compound	space group	case	observed	theory	remark	result
pyrite-type MnSe$_2$	-	-	MnSe2 (P-3m1): saturation moment per atom = 1.3 μB (monolayer, film, approximate, MBE-grown on GaSe-seeded GaAs)	HSEsol	in its own antiferromagnetic order	magnetic moment 0.00 μ_B/atom
LuNiSi3	Cmmm	-	-	r2SCAN+rVV10	-	atomization energy per atom 5.48 eV per atom
triclinic CuWO$_4$	P-1	-	bulk modulus = 139 GPa	PBE+D3	-	B$_0$ 102 GPa
Ba$_2$B$_6$O$_9$(OH)$_4$	P2$_1$	-	-	PBE0	-	unit-cell parameter a 6.871 angstrom; cell parameter along the b axis 8.718 angstrom; length of lattice vector c 8.513 angstrom; crystallographic angle β 100.90 °
cubic Ag$_2$WO$_4$	-	-	Ag2WO4 (phase not stated): formation enthalpy = -221.2 kcal/mol (298 K)	GGA-PBE	-	heat of formation -1.24 eV per atom
Li$_2$EuGeS$_4$	I-42m	using the r²SCAN-relaxed structure	band gap = 2.54 eV (tetragonal)	HISS	-	computed band gap E$_g$ 2.78 eV
Zr5Pb3	P63/mcm	-	formation enthalpy = -404.8 kJ/mol (high-temperature direct synthesis calorimetry)	BEEF-vdW, with its ensemble's spread	-	heat of formation -0.18 eV per atom
Magnéli phase V5O9	P-1	-	band gap = 0.2 eV	B3LYP	-	computed band gap E$_g$ 1.77 eV